DFT results

Crystal	Space group	System	Theory	Remark	Result	lab value
InTaO4	P-4m2	-	MACE-MPA-0 (machine-learned potential)	-	E_form -2.38 eV atom⁻¹	-
tantalum niobium carbide (TaNbC2)	#187	-	PBEsol	-	lattice parameter along the a axis 3.025 Å; lattice parameter c 5.710 Å; density 10.93 g cm⁻³; mean distance to the closest neighbouring atom 2.255 Å; shortest bond length from C to its first coordination sphere 2.254 Å; longest C–X distance (X = first-shell neighbor) 2.258 Å	-
LiPSe2	Cc	-	PBE	-	lowest optical-branch frequency at the BZ center (negative for an imaginary mode) 60.09 1/cm	-
TaWSSe3	#156	(11-20) in-plane biaxial strain of -2.4%	rVV10	-	strain perpendicular to the (11-20) plane 1.180 %	-
bromargyrite (silver bromide)	-	-	GW (G₀W₀@LDA)	-	computed Eg (direct) 3.925 eV	AgBr (phase not stated): smallest direct gap 4.44 eV (4.2 K, exciton peak plus binding energy, optical absorption)
wolframite-type nickel tungstate	-	(001) in-plane biaxial strain of +1.5%	r2SCAN	-	volume 10.9 Å^3/atom	unstrained NiWO4 (P2/c): volume 10.65 Å³/atom (diffraction)
W2MoTe2SSe3	-	ultrathin sheet, +0.75% in-plane biaxial strain	HSE06@PBE	-	computed bandgap 1.80 eV	-
lanthanum lead niobium oxide (LaPb2NbO6)	#38	+1.5% biaxial strain parallel to (001), zero out-of-plane strain	PBE	-	E_strain 3.311 meV per atom; half-trace of the in-plane stress tensor (compression negative) 2.125 GPa	-
rock-salt lanthanum nitride	-	-	PET-OMAD-S (machine-learned potential)	-	incompressibility 173 GPa	bulk modulus 135.5 GPa (powder, high-pressure XRD)
Ga2GeSiO7	#8	-	LDA	doubtful: it relaxed to a cell whose proportions differ from the given one's by over 8%	volume 10.5 Å^3/atom	-
gallium aluminum nitride (Ga2AlN3)	#156	(0001) in-plane biaxial strain of -1.5%	SevenNet-l3i5+D3(BJ) (machine-learned potential)	-	E_strain 6.749 meV per atom; half-trace of the in-plane stress tensor (compression negative) -6.669 GPa	-
BiPFe2O6	R3m	spins ferromagnetic	r2SCAN	-	density of electronic states g(E) within roughly 0.2 eV on either side of the Fermi level 0.339 states/eV per atom; spin polarisation near the Fermi level -100 %; largest atomic spin magnetic moment 3.822 μB	-